r2SCAN+D3(BJ) gives CaMg2Bi2 (P-3m1, No. 164) (-1.5% strain applied along the [0001] axis) a directional harmonic mean hole mass ⟨1/m_h*⟩⁻¹ of 0.147 m0, an elastic strain energy of 1.310 meV/atom and a uniaxial stress (tension positive) of -0.945 GPa. In experiments on unstrained CaMg2Bi2 (P-3m1), the hole mass is 0.46 m_e (single crystal, density-of-states mass from room-temperature Seebeck and Hall data). PBEsol gives FePtNi (P3m1) (+3% biaxial strain in the (0001) plane) a theoretical bandgap of 0.00 eV. PBE+rVV10L gives Mo (Im-3m) (at 5 GPa) an electronic density of states near the Fermi level (within about 0.2 eV) of 0.622 states/eV per atom and a Fermi velocity averaged over the Fermi surface of 8.016 10⁵ m/s. r2SCAN gives tantalum diboride (TaB2) (P63/mmc, No. 194) (at the lattice parameters of WB2) a theoretical bandgap of 0.00 eV. As measured, unstrained TaB2 (phase not stated) has a band gap of 0 eV (metallic, no gap). PET-OMAD-S+D3(BJ) (machine-learned potential) gives CaMg2Sb2 (P-3m1, No. 164) (under biaxial strain of +1.5% in the (0001) plane) a volume per atom of 26.8 Å³/atom. As measured, unstrained CaMg2Sb2 (P-3m1) has a volume of 28.51 Å³/atom (diffraction). r2SCAN predicts that Na2Zn2O3 (P21/c, No. 14) (under biaxial strain of -3.6% in the (100) plane) has a theoretical bandgap of 1.69 eV. r2SCAN+rVV10 gives Ga2NI (P-6m2) a density of 5.437 g/cm^3, a mean nearest-neighbour distance of 2.409 Å, a length of lattice vector a of 3.268 Å, a c-axis lattice parameter of 18.52 Å and an average distance from the I site to its 3 nearest neighbors of 3.132 Å. PBEsol predicts that Fe3Co10Mn (P3m1, No. 156) has an E_form of 0.04 eV per atom.